First-principles data

DFT (r2SCAN) run on D019 GaFe₃ (space group P6₃/mmc, hexagonal), Co_Ga defect, 1 in 6 finished: unit-cell parameter a = 5.128 Å, c lattice constant = 4.277 Å, average of the 12 shortest interatomic distances from the doping site = 2.586 Å, volume change per atom = -0.119 %
hybrid DFT (HSE06) run on K2NiF4-type dibarium stannate, (100) surface, 6.2 Å film finished: surface energy per unit area = 0.9 J m-2
WC run on RuAsO₄ (space group I4₁md, tetragonal), neutral V_Ru defect, 24-atom cell finished: DOS within ~0.4 eV of EF = 0.380 states/eV per atom
DFT-PBEsol run on CuPt₆Co₅, (010)-cut slab, about 11 Å thick ({110} on the underlying tetragonal axes), with Fe for the outermost Co finished: vacuum work function = 5.2 eV
rVV10 run on 2H-TaS2 (space group P63/mmc), Cd substituting for Ta, 1 in 8 finished: substitutional energy = 3.9 eV
OFR2 run on PdCoSi₄ (space group R3̄m, rhombohedral), neutral V_Co defect, 24-atom cell finished: DOS within ~0.4 eV of EF = 0.255 states/eV per atom
DFT (r2SCAN) run on Al₆Cu₂IrRu₃ (space group P4mm, tetragonal), neutral Cu_Ir defect, 48-atom cell finished: average outward displacement of the defect's nearest neighbors = 0.000 Å, largest displacement of a host atom = 0.040 Å
DFT (LDA) run on TlAuBr₄ (space group C2/m, monoclinic), 2D form, 1 layer finished: valence band maximum below the vacuum level = 6.4 eV
hybrid DFT (HSE06) run on magnesium dicarbide (MgC₂) (space group P4₂/mnm, tetragonal), Co_Mg defect, 1 in 16 finished: substitutional energy = 1.7 eV
SevenNet-0 (machine-learned potential) run on Cu₃AgRhNi (space group I4/mmm, tetragonal) finished: mean atomic volume = 13 Å^3/atom
DFT (r2SCAN) run on HfPd2In (space group P4/mmm), neutral Hf-on-In antisite, 32-atom cell finished: DOS within ~0.4 eV of EF = 0.455 states/eV per atom
WC run on γ-tellurium(IV) oxide, As_O defect (next to 1 Te), 1 in 16 (remark: doubtful) finished: calculated width of the largest electronic gap close to EF = 1.245 eV [measured: undoped TeO2 (amorphous): optical gap 3.79 eV (UV optical absorption)]
DFT-PBEsol run on Cs4AuBr3 (space group Cmmm) finished: mean atomic volume = 46 Å^3/atom
optPBE-vdW run on NiBa₂Ge (space group R3m, rhombohedral), neutral V_Ni defect, 28-atom cell, from the pure elements (remark: doubtful: it includes the strain energy of another functional's geometry) finished: defect formation enthalpy ΔHf = 0.7 eV
optB88-vdW run on KN3 (space group R-3m) finished: mean atomic volume = 20 Å^3/atom [measured: KN3 (I4/mcm): volume 16.62 Å³/atom (diffraction)]
r2SCAN+rVV10 run on digallium tetraiodide (GaI₂) (space group C2, monoclinic), (100) surface, 16.5 Å film finished: valence band maximum below the vacuum level = 6.6 eV